Task: estimate the HSE06+D3 result for C6Al2Cl10N2S4 in P-1, triclinic (under uniaxial strain of +2% in the [001] direction).
Answer: volume per atom 23.1 Å^3/atom
In the lab, unstrained C6Al2Cl10N2S4 (P-1) shows a volume of 22.63 Å³/atom (293 K, diffraction).

Q: What does PBEsol give for PdMnS2 in R-3m, rhombohedral?
A: The volume per atom is 15.2 Å^3/atom.

Task: estimate the rVV10 result for C6H23N3NiO7Te in P-1, triclinic.
Answer: volume per atom 8.7 Å^3/atom

Task: estimate the MACE-MPA-0 (machine-learned potential) result for Zr5Ni4Al in P4/m (+0.8% uniaxial strain along [110]).
Answer: volume per atom 17.2 Å^3/atom

Q: What does PBEsol give for Pb3MgS4 in C2/m, monoclinic (biaxial ε∥ = +1%, (001) plane)?
A: The volume per atom is 24.0 Å^3/atom.

Q: What does r²SCAN give for zircon-type YbAsO4 (under uniaxial strain of +3% in the [001] direction)?
A: The volume per atom is 12.7 Å^3/atom.
In experiments on unstrained YbAsO4 (I41/amd), the volume is 12.64 Å³/atom (293 K, diffraction).

Task: estimate the r²SCAN result for PtCo2PdGe2 in Amm2, orthorhombic.
Answer: volume per atom 13.9 Å^3/atom

Task: estimate the PET-MAD-S 1.6 (machine-learned potential) result for Ti3C2Si in P63/mmc (+2% biaxial strain in the (10-10) plane).
Answer: volume per atom 12.4 Å^3/atom
Experiment gives unstrained Ti3C2Si (P63/mmc) a volume of 11.89 Å³/atom (diffraction).

Q: What does PBEsol give for ordered Sn0.25Ge0.75S in Pmmm, orthorhombic?
A: The volume per atom is 20.2 Å^3/atom.

Task: estimate the SevenNet-l3i5 (machine-learned potential) result for ordered ScSbSe1.5Te1.5 in Pm, monoclinic (under 4 GPa pressure).
Answer: volume per atom 26.5 Å^3/atom

Q: What does PBEsol give for WNbTa6C4N4 in Fmm2, orthorhombic (under uniaxial strain of -1% in the [010] direction)?
A: The volume per atom is 10.8 Å^3/atom.

Task: estimate the rev-vdW-DF2 result for POI3 in Pmn21.
Answer: volume per atom 36.6 Å^3/atom

Task: estimate the HSE06 result for SnPt2Pu2 in P4/mbm, tetragonal.
Answer: volume per atom 23.1 Å^3/atom

Q: What does SevenNet-l3i5+D3(BJ) (machine-learned potential) give for GaIn6N7 in R3, rhombohedral?
A: The volume per atom is 15.1 Å^3/atom.

Q: What does HISS+SOC give for TaCaNO2 in P4mm, tetragonal?
A: The volume per atom is 13.1 Å^3/atom.

Task: estimate the r²SCAN result for Ni6HfGe6 in P6/mmm, hexagonal.
Answer: volume per atom 13.2 Å^3/atom

Task: estimate the PET-MAD-S 1.6 (machine-learned potential) result for CdPb6STe6 in R3m, rhombohedral (biaxial ε∥ = +1%, (0001) plane).
Answer: volume per atom 33.1 Å^3/atom

Task: estimate the HSE06 result for BaNa2GeSSe3 in Cm (-1% biaxial strain in the (001) plane).
Answer: volume per atom 27.3 Å^3/atom

Task: estimate the PET-OMAD-S (machine-learned potential) result for alpha-MoB2 in P6/mmm, hexagonal (under uniaxial strain of +1% in the [1-100] direction).
Answer: volume per atom 8.7 Å^3/atom
When unstrained MoB2 (P6/mmm) is measured, the volume is 8.27 Å³/atom (diffraction).

Q: What does PBEsol give for Pb6Se5S in P-62m?
A: The volume per atom is 28.3 Å^3/atom.

Q: What does HSE06 give for Li2CdSiTe4 in I-42m (-1.5% uniaxial strain along [001])?
A: The volume per atom is 30.3 Å^3/atom.

Q: What does r²SCAN+rVV10 give for Mn3Pt12Cu in P4/mmm?
A: The volume per atom is 14.6 Å^3/atom.

Q: What does MEAM (force field) give for CuPd in R-3m, rhombohedral (under 6 GPa pressure)?
A: The volume per atom is 12.6 Å^3/atom.
As measured, CuPd (Pm-3m) at ambient pressure has a volume of 13.34 Å³/atom (diffraction).

Q: What does LDA give for SnMgLi2 in F-43m, cubic?
A: The volume per atom is 18.2 Å^3/atom.